## MgCoO2 in Pmn21
GGA-PBEsol results
remark: not the ground state
magnetic moment per atom: 0.7 μB per atom

## In6P5As in P-4m2
DFT-LDA results
hole effective mass (harmonic mean over directions): 0.085 m_0

## monoclinic As2Se3 in C2/m, -2% uniaxial strain along [001]
PBE+D3(BJ) results
atomic volume: 23 Å³ per atom
experiment: unstrained As2Se3 (C2/m): volume = 23.13 Å³/atom (diffraction)

## Cd2SeTe in P3m1
GGA-PBE results
softest optical mode frequency at q = 0 (negative if unstable): 29.96 cm⁻¹

## ZrSnS2Se2, 2D sheet
HSE06 hybrid DFT results
remark: doubtful
electron affinity: 6.1 eV

## tetragonal SrTi3O6 in P4/mmm
GGA-PBEsol results
ΔH_f: -2.8 eV/atom

## MoPI in P-6m2
MACE-MPA-0 (machine-learned potential) results
remark: doubtful: it includes the strain energy of another functional's geometry
ΔH_f: 0.0 eV/atom

## HfTi4N5 in Immm, at 2 GPa
GGA-PBE results
atomic volume: 10 Å³ per atom